At the r²SCAN level, Ti₃InO (Cmcm) (at p = 6 GPa) shows a distance from O to its farthest first-shell neighbor of 2.187 angstrom and a relative change in volume ΔV/V_0 of -3.862 %.

According to HSE12s, Ti₁₀TaNb (C2/m) (+3.6% (001) biaxial strain, out-of-plane dimension fixed) has an average DOS within approximately ±0.4 eV of the Fermi level of 1.168 states/eV per atom.

According to r²SCAN, Li₂C₂N₂SeS (P1) (56% unlike-species pairs, P1 ordering) has a volume per atom of 22 Å³ per atom.

At the r²SCAN level, Cd3MnTe4 (R3m) (spins ferromagnetic) shows a lattice parameter along the a axis of 4.612 angstrom, a c of 44.96 angstrom, a volumetric mass density of 5.430 g/cm^3 and an average nearest-neighbor distance of 2.805 angstrom.

At the optPBE-vdW level, C₄H₆O₂ (Fdd2) (at p = 8 GPa) (remark: doubtful) shows a harmonic mean of the directional hole effective masses of 1.686 mₑ.

At the WC level, HfTi₂Se₆ (C2/m) (ε_biax = -2.4% in the (001) plane) shows an average DOS within approximately ±0.2 eV of the Fermi level of 0.165 states/eV per atom.

At the GGA-PBEsol level, WC (P4/nmm) shows a volume per atom of 10 Å³ per atom. Experiment gives WC (P-6m2) a volume of 10.32 Å³/atom (diffraction).

According to r2SCAN+rVV10, C2H12Ga2N2 (P21/c) (at 4 GPa) has a computed VBM–CBM gap of 4.8 eV.

At the HSEsol level, Pd₂Ge₃ (P6₃/mmc) shows a volume per atom of 17 Å³ per atom.

At the LDA level, Kr (P6₃/mmc) (remark: doubtful: it includes the strain energy of another functional's geometry) shows an energy relative to fcc of 4.09 meV per atom.

According to BEEF-vdW, RuCu₂Al₄ (Cmmm) has a volume per atom of 15 Å³ per atom.

According to rVV10, In₃Ag₂Co₂Sb₃ (P3m1) (under uniaxial strain of -1.2% in the [1-100] direction) has an average DOS within approximately ±0.2 eV of the Fermi level of 0.547 states/eV per atom.